{"compound": "CaCu₅", "space_group": "P6/mmm, hexagonal", "method": "r²SCAN", "density [g/cm3]": 6.72, "energy above the lowest-energy combination of other phases [meV/atom]": -30, "energy of cohesion [eV atom⁻¹]": 3.71, "D(E_F) [per eV per atom]": 0.38}
{"compound": "Cu₂MgSiTe₄", "space_group": "I4̄2m, tetragonal", "method": "r²SCAN", "r2SCAN phonon thermal conductivity in the a direction at 300 K from Boltzmann transport theory [W/m-K]": 6.61, "lattice thermal cond. κ_latt ∥ b (T = 300 K, r2SCAN, Boltzmann eq.) [W/m-K]": 6.61, "lattice thermal conductivity along [001] at 300 K obtained by solving the BTE with r2SCAN force constants [W/m-K]": 5.23, "thermal-conductivity-weighted median phonon mean free path at 300 K from r2SCAN BTE calculations [nm]": 112.4, "isotope-pure κ_ph at T = 300 K, averaged over directions (BTE, r2SCAN) [W/m-K]": 6.28, "Γ_4ph/Γ_total of heat-carrying phonons at 300 K (r2SCAN, BTE) [%]": 16.6}
{"compound": "CdAlBiTe", "space_group": "R3m, rhombohedral", "method": "HSE", "formation energy [eV atom⁻¹]": -0.3}
{"compound": "KAlTe₂", "space_group": "I4/mcm, tetragonal", "method": "r²SCAN", "lattice contribution to the thermal conductivity at 300 K, maximized over direction (Boltzmann equation, r2SCAN functional) [W/m-K]": 3.90}
{"compound": "Sc₈OsPt₂(201) surface", "space_group": "C2/m, monoclinic", "method": "r²SCAN", "surface energy per unit area [J m⁻²]": 1.3}
{"compound": "wolframite-type scandium tantalate(010) surface", "method": "r²SCAN", "surface energy per unit area [J m⁻²]": 1.0}
{"compound": "ScV2Al4", "space_group": "I4/mmm", "system": "(001) surface", "method": "r²SCAN", "surface energy per unit area [J m⁻²]": 1.9}
{"compound": "Zn₂Sn₂As₃P", "space_group": "C2, monoclinic", "method": "r²SCAN+rVV10", "r2SCAN phonon thermal conductivity in the a direction at 300 K from Boltzmann transport theory [W/m-K]": 18.81, "lattice thermal cond. κ_latt ∥ b (T = 300 K, r2SCAN, Boltzmann eq.) [W/m-K]": 18.72, "lattice thermal conductivity along [001] at 300 K obtained by solving the BTE with r2SCAN force constants [W/m-K]": 17.57, "thermal-conductivity-weighted median phonon mean free path at 300 K from r2SCAN BTE calculations [nm]": 335.2, "isotope-pure κ_ph at T = 300 K, averaged over directions (BTE, r2SCAN) [W/m-K]": 19.08, "Γ_4ph/Γ_total of heat-carrying phonons at 300 K (r2SCAN, BTE) [%]": 9.9, "measured": "ZnSnP0.5As1.5 (alloy, I-42d): thermal conductivity = 2.8 W/(m K) (300 K, flash thermal diffusivity)"}
{"compound": "KScS₂", "space_group": "R3̄m, rhombohedral", "method": "r²SCAN+rVV10, without spin-orbit coupling, at 300 K", "electron effective mass for density of states calculations [m₀]": 1.88, "m*_DOS,h [m₀]": 1.54}
{"compound": "Fe₅O(PO₄)₃", "space_group": "P2₁/m, monoclinic", "method": "r²SCAN+U", "magnetic moment [μB per atom]": 0.0}
{"compound": "Ca₄MnFe₃O₁₀", "space_group": "P2₁/c, monoclinic", "method": "r²SCAN+U", "remark": "without scattering by spins", "r2SCAN+U phonon thermal conductivity in the a direction at 300 K from Boltzmann transport theory [W/m-K]": 4.03, "b-axis lattice thermal conductivity κ_l at T = 300 K from Boltzmann transport theory at the r²SCAN+U level [W/m-K]": 3.61, "κ_ph ∥ c (300 K, BTE, r2SCAN with Hubbard U) [W/m-K]": 4.14, "largest principal value of the r2SCAN+U BTE lattice thermal conductivity tensor at 300 K [W/m-K]": 4.20, "average κ_L at 300 K without isotope scattering (r2SCAN+U, phonon BTE) [W/m-K]": 3.95}
{"compound": "AgCuInGaTe4", "space_group": "I-4", "method": "r²SCAN", "formation energy [eV atom⁻¹]": -0.4}
{"compound": "germyl chloride (GeH₃Cl)", "space_group": "Cmc2₁, orthorhombic", "system": "(101) face", "method": "r²SCAN+rVV10", "surface energy per unit area [J m⁻²]": 0.2}
{"compound": "PdSi₆₄", "space_group": "P4̄3m, cubic", "method": "HSE", "calculated band gap [eV]": 1.1}
{"compound": "ScZr₅N₄", "space_group": "C2/m, monoclinic", "method": "anisotropic Eliashberg theory in r²SCAN", "r2SCAN superconducting critical temperature from the anisotropic Eliashberg equations with any spin–orbit coupling (SOC) correction applied [K]": 2.0}
{"compound": "disodium tellurite (Na₂TeO₃)", "space_group": "P2₁/c, monoclinic", "method": "r²SCAN", "lattice contribution to the thermal conductivity at 300 K, maximized over direction (Boltzmann equation, r2SCAN functional) [W/m-K]": 1.96}
{"compound": "RbHfF₅", "space_group": "Cmce, orthorhombic", "method": "r²SCAN", "volume per atom [Å³ per atom]": 15, "measured": "RbHfF5 (P21/c): volume = 14.90 Å³/atom (diffraction)"}
{"compound": "Sn₄TeS₃", "space_group": "Pm, monoclinic", "method": "Boltzmann equation in r²SCAN+rVV10", "wave-like tunneling fraction of the lattice thermal conductivity at 300 K from the Boltzmann transport equation with r2SCAN [%]": 8.84, "κ_ph anisotropy ratio (max/min, 300 K, r2SCAN-BTE)": 4.04, "lowest principal lattice thermal conductivity at 300 K from the phonon Boltzmann equation with r2SCAN force constants [W/m-K]": 0.57, "mean relative phonon linewidth at 300 K (BTE, r2SCAN) [%]": 2.78, "directionally averaged lattice thermal conductivity κ_L at 300 K from the r2SCAN phonon BTE [W/m-K]": 1.27}
{"compound": "Ca₃ErPd₄", "space_group": "Im3̄m, cubic", "method": "r²SCAN", "volume per atom [Å³ per atom]": 21}
{"compound": "TmCuIn2", "space_group": "I4/mmm", "method": "r²SCAN", "remark": "4f moments left out", "magnetic moment [μB per atom]": 0.0}
{"compound": "Ba₃TiNb₄O₁₅", "space_group": "Pc, monoclinic", "method": "r²SCAN", "formation energy [eV atom⁻¹]": -3.2}
{"compound": "Sr₃Hg₂(111) surface", "space_group": "P4/mbm, tetragonal", "method": "r²SCAN", "workfunction [eV]": 2.9}
{"compound": "Ca₄Au", "space_group": "C2/m, monoclinic", "method": "r²SCAN", "shear modulus [GPa]": 10, "Young's modulus [GPa]": 26}
{"compound": "ZnGaAlO4", "space_group": "Imma", "method": "perturbation theory (r²SCAN)", "ε_∞ used in AMSET": 3.5}
{"compound": "Pu2Ir3Ge", "space_group": "R-3m", "method": "r²SCAN", "density [g/cm3]": 17.54, "energy above the lowest-energy combination of other phases [meV/atom]": -17, "energy of cohesion [eV atom⁻¹]": 6.06, "D(E_F) [per eV per atom]": 1.02}
{"compound": "InAlS3", "space_group": "P61", "method": "DD-r²SCANH with spin-orbit coupling", "DD-r2SCANH minimum direct gap minus fundamental gap [eV]": 0.13}
{"compound": "ZrNbC₂", "space_group": "R3̄m, rhombohedral", "method": "r²SCAN", "volume per atom [Å³ per atom]": 12}
{"compound": "Ca₂Cu₃Ga₆", "space_group": "P6̄2m, hexagonal", "method": "r²SCAN-L", "volume per atom [Å³ per atom]": 18}
{"compound": "low-pressure magnesium boron nitride(202̄1) surface", "method": "r²SCAN", "remark": "may be polar", "surface energy per unit area [J m⁻²]": 1.4}
{"compound": "ScVO₂(SeO₃)₂", "space_group": "P2₁/c, monoclinic", "system": "temperature: 900, carriers: electrons, doping: 19", "method": "r²SCAN", "longitudinal elastic constant c_l (input to AMSET) [GPa]": 79}
{"compound": "Fe₂O₂(TeO₃)", "space_group": "P2₁/c, monoclinic", "system": "gap: own, wavelength: 413, thickness: 200", "method": "r²SCAN+U with independent particles and r²SCAN+U's gap, at long wavelengths", "n(0) (IPA)": 2.33, "long-wavelength birefringence in the independent-particle approximation": 0.063}
{"compound": "spinel zinc gallate", "space_group": "Fd3̄m, cubic", "method": "r²SCAN", "r2SCAN phonon thermal conductivity in the a direction at 300 K from Boltzmann transport theory [W/m-K]": 23.68, "lattice thermal cond. κ_latt ∥ b (T = 300 K, r2SCAN, Boltzmann eq.) [W/m-K]": 23.68, "lattice thermal conductivity along [001] at 300 K obtained by solving the BTE with r2SCAN force constants [W/m-K]": 23.68, "thermal-conductivity-weighted median phonon mean free path at 300 K from r2SCAN BTE calculations [nm]": 182.7, "isotope-pure κ_ph at T = 300 K, averaged over directions (BTE, r2SCAN) [W/m-K]": 24.06, "Γ_4ph/Γ_total of heat-carrying phonons at 300 K (r2SCAN, BTE) [%]": 4.6, "measured": "thermal conductivity = 22.13 W/(m K) (spinel, single crystal, 298 K), thermal conductivity = 22.1 W/(m K) (single crystal, 295 K, laser flash diffusivity)"}